Calculated properties

the (100) Ag3Br2Cl2 surface in P-1 (7.8 Å thick layer) was studied in DFT (r2SCAN), where its ionisation energy equals 6.60 eV.
Within TM, the (010) surface of ScInAl2N4 in C2/m (7.6 Å film) is found to have an ionisation energy of 4.20 eV.
Within DFT (PBEsol), the (010) surface of Pb5CdS6 in C2/m (18.5 Å film) is found to have an ionisation energy of 4.48 eV.
the (100) In2Al3P2As3 surface in C2 (13.6 Å thick layer) was studied in TM, where its ionisation energy equals 4.68 eV.
the (010) MgCdSSe surface in Pmc21 (21.5 Å thick layer) was studied in hybrid DFT (HSE06), where its ionisation energy equals 6.70 eV.
Within DFT (r2SCAN), the (110) Ga2GeSe surface in I-42d (4.0 Å thick layer) is found to have an ionisation energy of 5.40 eV.
Within hybrid DFT (HSE06), a (11-20)-cut slab of BaAlSnH (ca. 11 Å thick, in the ordered crystal's own setting, outermost H sites occupied by Cl) is found to have an ionisation energy of 4.35 eV.
the (110) SrScCuTe3 surface in Cmcm (8.0 Å thick layer) was studied in hybrid DFT (HSE06), where its ionisation energy equals 5.04 eV.
the (11-20) LuCuZnAs2 surface in P3m1 (4.0 Å thick layer) was studied in DFT (r2SCAN), where its ionisation energy equals 4.69 eV.
The (110) surface of Ba2MgBi2 in Cmc21 (19.2 Å film) was studied in DFT (PBEsol), where its ionisation energy equals 2.88 eV.
Within r²SCAN+D3(BJ)-ATM, the (110) Sr2MgBi2 surface in Cmc21 (4.7 Å thick layer) is found to have an ionisation energy of 3.80 eV.
Within mBEEF, a (001)-cut slab of BiAlO3 (ca. 10 Å thick, in the ordered crystal's own setting, outermost Bi sites occupied by Ga) is found to have an ionisation energy of 5.54 eV.
Within DFT (r2SCAN), a neutral O vacancy (2-fold site) in a sheet of HfMo2O8 (33-atom cell) is found to have an ionisation energy of 6.69 eV.
Within DFT (PBEsol), the (100) surface of SrZn2P2 in I4/mmm (11.7 Å film) is found to have an ionisation energy of 3.70 eV. Measurements on SrZn2P2 (P-3m1) find an ionisation energy of 5 eV (powder, photoelectron yield spectroscopy).
Within hybrid DFT (HSE06), the (001) surface of LuVO4 in P2/c (5.1 Å film) is found to have an ionisation energy of 8.57 eV.
A sheet of Ca2PbBr6 was studied in DFT (LDA), where its ionisation energy equals 7.31 eV.